## Mg3MoO6 (0001) surface [No. 146]
r²SCAN+rVV10 results
surface energy: 1.1 J m-2

## Ag2CdSnSe2S2 [C2], (100) surface
DFT (r2SCAN) results
remark: may be polar
surface energy: 0.8 J m-2

## chalcopyrite AgInS2 [I-42d]
DFT (r2SCAN) results
ion-clamped dielectric constant (r²SCAN): 6.61

## Bi2OS2 [No. 12]
r²SCAN+D4 results
computed bandgap: 1.7 eV
observed: Bi2OS2 (P4/nmm): optical gap = 0.99 eV (from a Tauc plot that assumes a direct transition, at an unstated temperature, by diffuse reflectance, on a powder)

## TiVN [No. 129]
r²SCAN, at 300 K with vibrations results
equilibrium volume at 300 K (r2SCAN + phonons): 11.08 A^3/atom

## CsErFeSe3 [No. 63]
DFT (r2SCAN) results
formation enthalpy: -1.5 eV per atom

## Ag3InCl8 [No. 12]
r²SCAN+rVV10 results
Wulff shape elongation: 1.17
flatness of the minimum-surface-energy crystal shape: 2.11
Wulff area fraction of the main facet family: 46 %
Wulff-averaged surface energy: 0.20 J m-2
formation energy ΔEf for a 5 nm crystallite: -0.830 eV per atom
ECS sphericity: 0.82

## chalcopyrite MgSnAs2 [I-42d]
DFT-LDA results
shear modulus G: 23 GPa
E: 59 GPa

## Ba2LaBiO6 [C2/m]
DFT (r2SCAN) results
magnetic moment: 0.0 μB/atom

## NaU3O8 [P-62m]
DFT (r2SCAN) results
volume: 14 A^3/atom

## DyFe2Al2B (001) surface [No. 123]
RPBE results
RPBE adsorption energy of O: -2.79 eV

## SrPd5Sn3 [No. 62]
DFT (PBEsol) results
density ρ: 9.27 g/cc
decomposition energy ΔEd (compound minus competing phases): -1 meV atom⁻¹
DOS(EF): 0.45 per eV per atom